Calculated properties

crystal; symmetry; functional; remark; mean atomic volume [Å³/atom]; experiment
HgMn3S2Te2; R3m; HSE; not the ground state; 28.1; -
tetragonal TiYGe; P4/nmm, #129; PET-OMAD-S (machine-learned potential); -; 20.3; volume 20.85 Å³/atom (diffraction)